DFT results

formula & space group & case & method & volume [Å³ per atom] & measured \\
\hline
orthorhombic Mn₄Li₄PAs₃ & No. 38 & - & GGA-PBEsol & 14.0 & - \\
B1 HgTe & - & - & PET-OMat-S (machine-learned potential) & 29.1 & HgTe (F-43m): volume = 33.70 Å³/atom (diffraction) \\
trigonal Al₂Hf₄CN & No. 164 & +1.5% biaxial strain in the (0001) plane & PET-MAD-S 1.6 (machine-learned potential) & 16.4 & - \\
trigonal NbMnP₂ & No. 164 & - & AM05 & 13.7 & - \\
rock-salt YAs & No. 225 & at 1.5 GPa & GGA-PBE & 24.2 & YAs (Fm-3m) at ambient pressure: volume = 24.21 Å³/atom (diffraction) \\
SiO2 & Fd-3m & - & PET-OMAD-S+D3(BJ) (machine-learned potential) & 17.0 & volume = 15.04 Å³/atom (diffraction) \\
hexagonal Co₆MgGe₆ & No. 191 & -3% biaxial strain in the (0001) plane & PET-OMAD-S (machine-learned potential) & 12.1 & unstrained Co6MgGe6 (P6/mmm): volume = 13.27 Å³/atom (diffraction) \\
cubic ZrP & - & at 2.5 GPa & PET-OMAD-S (machine-learned potential) & 17.6 & ZrP (Fm-3m) at ambient pressure: volume = 18.30 Å³/atom (diffraction) \\